First-principles data

| formula | symmetry | system | theory | remark | highest Γ-point phonon frequency [cm^-1] | experiment |
|---|---|---|---|---|---|---|
| spinel silicon nitride | - | - | r2SCAN+D4 | without LO-TO splitting | 990 | Si3N4 (P63/m): highest zone-centre phonon = 1047 cm⁻¹ (Raman) |
| lead(II) oxide (PbO) | Pmn2_1, No. 31 | (010)-plane biaxial strain: +1.6% | rev-vdW-DF2 | without LO-TO splitting | 411 | - |
| Al4PAs2Sb | Pmm2, No. 25 | - | PET-OMat-S (machine-learned potential) | without LO-TO splitting | 406 | - |
| Ga2Al2PAs3 | Amm2, No. 38 | - | PBEsol | without LO-TO splitting | 408 | - |
| Bi3Sb | R3m, No. 160 | - | PBEsol+D3(BJ) | without LO-TO splitting | 133 | - |
| rutile (titanium dioxide) | - | - | PET-OMat-S (machine-learned potential) | without LO-TO splitting | 769 | highest zone-centre phonon = 826 cm⁻¹ (rutile, B2g, highest Raman-active mode) |
| TiRu3O8 | C2/m, No. 12 | - | GFN1-xTB (tight binding) | without LO-TO splitting | 533 | - |
| B2NP | R3m | -1% biaxial strain in the (0001) plane | PBE | without LO-TO splitting | 983 | - |